DFT results

[DFT-PBE] WMoSi4 (C2/m), (110) surface, 11.9 Å film: vacuum work function = 5.0 eV
[rSCAN] NaLiTaNbO6 (R3) (remark: doubtful: it includes the strain energy of another functional's geometry): formation energy referenced to the R3 phases of NaLiNb₂O₆ and NaLiTa₂O₆ = 3.065 meV atom⁻¹
[DFT-r2SCAN] orthorhombic BaBr₂, bromine-site selenium (3-fold site), 1/16 substitution: ΔE_sub = 2.6 eV
[LDA+SOC] monoclinic HfSnTe₃S (Pm), nanosheet, thickness of 2 layers (remark: doubtful): vacuum work function = 5.5 eV
[r2SCAN+rVV10] 6H-PbI₂: lattice parameter a = 4.560 angstrom, lattice parameter c = 21.19 angstrom; vs measured: a = 4.557 Å (10-layer polytype, X-ray diffraction)
[HSE06@PBE] tetragonal Sr₂MgWO₆ (I4/m), neutral strontium-on-magnesium antisite, calculated in a cell of 40 atoms: calculated widest gap in the density of states around EF = 4.734 eV, calculated energy gap between occupied and unoccupied states = 4.734 eV; vs measured: undoped Sr2MgWO6 (I4/m): band gap 3.6 eV (powder, diffuse reflectance)
[RPBE] Rb4Ca3CdCl12 (Im-3m) (remark: doubtful: it includes the strain energy of another functional's geometry): formation energy referenced to the Pm3̄m phases of RbCaCl₃ and RbCdCl₃ = 1.261 meV atom⁻¹
[DFT-PBEsol] orthorhombic Ti₂MoSi₆ (C222): mean atomic volume = 14 A^3/atom